formula	space group	method	bulk modulus B0 [GPa]	expt.
zinc metasilicate	R32	rigid-ion Morse (force field)	220	ZnSiO3 (high-pressure P21/c clinopyroxene): bulk modulus = 68 GPa (K0 of high-pressure phase)
face-centered cubic ruthenium metal	-	DFT-PBE	308	Ru (P63/mmc): bulk modulus = 314 GPa (single crystal, 295 K)